DFT results

Task: estimate the DFT-r2SCAN result for Sc4In3Te [Cmmm].
Answer: atomic volume 25.3 Å³ per atom

Q: What does DFT-PBEsol give for NbCo3Si5 [I-4m2]?
A: The atomic volume is 13.3 Å³ per atom.

Q: What does DFT-r2SCAN give for In5GaSb5As [P3m1] ((0001) in-plane biaxial strain of +0.75%)?
A: The atomic volume is 33.4 Å³ per atom.

Task: estimate the CHGNet 0.3.0 (machine-learned potential) result for CeCoSi [P4/nmm].
Answer: atomic volume 18.1 Å³ per atom

Task: estimate the MACE-MPA-0 (machine-learned potential) result for tetragonal dichromium boride ((001) in-plane biaxial strain of -1%).
Answer: atomic volume 9.3 Å³ per atom
As measured, unstrained Cr2B (I4/mcm) has a volume of 9.67 Å³/atom (diffraction).

Q: What does DFT-r2SCAN give for Rb2NiBr5 [I4mm]?
A: The atomic volume is 34.3 Å³ per atom.

Q: What does optB88-vdW give for calcium dicarbide [I4/mmm]?
A: The atomic volume is 15.8 Å³ per atom.
Experimentally, CaC2 (P-1) has a volume of 16.32 Å³/atom (diffraction).

Task: estimate the DFT-r2SCAN result for CdBiAsO5 [P-1] ((001) in-plane biaxial strain of +3%).
Answer: atomic volume 15.2 Å³ per atom

Task: estimate the DFT-PBEsol result for NaBaVF6 [P312] (-1% biaxial strain in the (0001) plane).
Answer: atomic volume 16.3 Å³ per atom

Q: What does DFT-PBEsol give for V2Co [I4/mcm]?
A: The atomic volume is 12.2 Å³ per atom.

Task: estimate the DFT-r2SCAN result for In8Bi2AsP3 [Pm].
Answer: atomic volume 25.2 Å³ per atom

Task: estimate the DFT-PBEsol result for TiGaO3 [R3c].
Answer: atomic volume 10.2 Å³ per atom